r²SCAN predicts that Hg2In4MnSn2 (P2/m, monoclinic) has a bulk modulus K of 45 GPa.
r2SCAN+rVV10 gives a GeRhTa(311) slab (F-43m, cubic) (remark: may be polar) a surface energy γ of 2.86 J/m^2.
r²SCAN gives NbS4 (P4/mcc) a shear modulus of elasticity of 57 GPa and a Young's modulus of elasticity of 136 GPa.
GGA-PBEsol predicts that WRh2 (Cmcm) has an average volume per atom of 14.1 Å3/atom.
r2SCAN+U gives LiIn2MoF6 (Fm-3m) a heat of formation of -2.46 eV/atom.
r²SCAN predicts that Ba4LaO4 (I4/m, tetragonal) has a shear modulus of elasticity of 29 GPa and a Young's modulus of elasticity of 72 GPa.
a learned potential, on a structure that the potential relaxed and DFT didn't predicts that SeO2 (P21/c) has a MLIP-relaxed volume (no DFT relaxation) of 14.86 Å3/atom, a ΔE_f with both energy and relaxation from an ML potential instead of DFT of -0.751 eV/atom and a MLIP energy above competing phases (MLIP-relaxed structure, no DFT relaxation) of 46 meV atom⁻¹. Measurements on SeO2 (P42/mbc) find a volume of 14.65 Å³/atom (173 K, diffraction) and a formation enthalpy of -230 kJ/mol (298 K).
AMSET (on r2SCAN's bands) predicts that Ga5P3Se3 (Pmc2_1, orthorhombic) (wavelength: 430, thickness: 400, diameter: 20, bias: 0.8, gap: HSE06, bands: semilocal, shift: 0.07) (remark: with an input set by hand) has an electron drift mobility in the photodiode of 207.2 cm2/V·s and a mobility μ_p of holes in the photodiode material of 39.3 cm2/V·s.
GGA-PBEsol predicts that a Cu3Ga6Y2Zn8(10-11) slab (R-3m, rhombohedral) (alternative termination) has a surface energy γ of 1.03 J/m^2.
r²SCAN predicts that As2GaY (Pmc2_1, orthorhombic) has a crystal density of 4.83 g/cm^3, a decomposition energy (negative if stable) of 349 meV atom⁻¹ and an E_coh of 3.96 eV/atom.
r2SCAN+rVV10 gives CsF14NO2W2 (Pa-3, cubic) a heat of formation of -2.48 eV/atom.
r2SCAN+rVV10 predicts that IrSb2Ta9 (P-3, trigonal) has a bulk modulus K of 219 GPa.
r²SCAN gives Al2CaN2 (P6_3/mmc, hexagonal) a heat of formation of -1.15 eV/atom.
HSE06 predicts that PrAuO2 (R-3m) (remark: 4f levels left out) has a computed E_g of 3.66 eV.
r²SCAN predicts that C10La3Sr2 (I4/mmm, tetragonal) has a heat of formation of -0.22 eV/atom.
HSE06 gives C2CaCdN4 (R-3m, rhombohedral) an average volume per atom of 13.9 Å3/atom.
r²SCAN predicts that Fe3ZnSn2 (P6/mmm) has a total magnetic moment per atom of 0.00 μB per atom.
the Boltzmann equation for a metal (on r2SCAN's electron-phonon coupling, with PBEsol's spin-orbit correction) gives mitrofanovite Pt3Te4 an electron MFP at 300 K (r²SCAN, incl. SOC correction if any) of 10.2 nm, a phonon contribution to the electrical resistivity at 300 K at the r2SCAN level, with any spin-orbit coupling (SOC) correction included of 23.19 μΩ-cm, a r2SCAN resistivity of a square wire of width 8 nm at 300 K, including any spin-orbit correction of 35.5 μΩ-cm, a r2SCAN Drude scattering time τ of electrons at 300 K, including any SOC correction of 14.8 fs, a resistivity anisotropy ρ_max/ρ_min of 3.71 and an e-ph-limited resistivity at 300 K, minimised over current direction of 17.54 μΩ-cm.
isotropic Eliashberg theory in r2SCAN predicts that Mo7Tc (Im-3m) (spin-orbit: if heavy) has an isotropic Migdal–Eliashberg critical temperature of 10.0 K.
r²SCAN predicts that NiPb2Pt (P-3m1, trigonal) has a crystal density of 13.55 g/cm^3, a decomposition energy (negative if stable) of 38 meV atom⁻¹, an E_coh of 4.13 eV/atom and an electronic DOS g(E_F) of 0.45 per eV per atom.
HSE06 with spin-orbit coupling where it matters, at 300 K gives AsCa2Lu2NaS2Se2 (C2/m, monoclinic) (carriers: holes) a HSE06 density-of-states hole mass m_dh of 0.74 m_e.
r2SCAN+rVV10 gives Br6InNb (P312, trigonal) a total magnetic moment per atom of 0.00 μB per atom.
r²SCAN predicts that Ge3Ta3Ti2 (P6_3/mcm, hexagonal) has an average volume per atom of 16.1 Å3/atom.
HSE06 gives Ag3Au3Ge4P12Si6 (R3m, rhombohedral) a computed E_g of 0.78 eV.